First-principles data

4H-SiC in P63mc; DFT-HSE06; cell volume per atom: 10.3 Å³/atom; vs expt.: SiC (R3m): volume = 10.35 Å³/atom (diffraction)
ordered NaAl0.5Ga0.5S0.5Se1.5 in P1; DFT-r2SCAN; cell volume per atom: 25.2 Å³/atom
PbSeS in P2/m; MACE-MPA-0 (machine-learned potential); cell volume per atom: 30.2 Å³/atom
C10H8Cl2AgI2N2 in P-1, -1.2% equibiaxial strain in (001); r2SCAN+D3(BJ); cell volume per atom: 13.5 Å³/atom
Fe5BSi2 in I4/mcm; DFT-r2SCAN; cell volume per atom: 10.5 Å³/atom
La6ZnCuAl6Si4 in P-62m; DFT-PBEsol; cell volume per atom: 21.5 Å³/atom
CaPbMo2O8 in I-4; BEEF-vdW; cell volume per atom: 14.8 Å³/atom
TeSe in P1, -0.5% uniaxial strain along [100]; rev-vdW-DF2 (remark: doubtful: it relaxed to a cell whose proportions differ from the given one's by over 8%); cell volume per atom: 28.9 Å³/atom
Cd3ZnSe3Te in Pm; MACE-MPA-0 (machine-learned potential); cell volume per atom: 30.0 Å³/atom
Sc3TaCo4 in P4/mmm; DFT-PBEsol; cell volume per atom: 14.4 Å³/atom
HfTiVTa2C5 in Pm; MACE-MPA-0 (machine-learned potential); cell volume per atom: 10.8 Å³/atom
NiTeO in P4/nmm; DFT-r2SCAN; cell volume per atom: 17.8 Å³/atom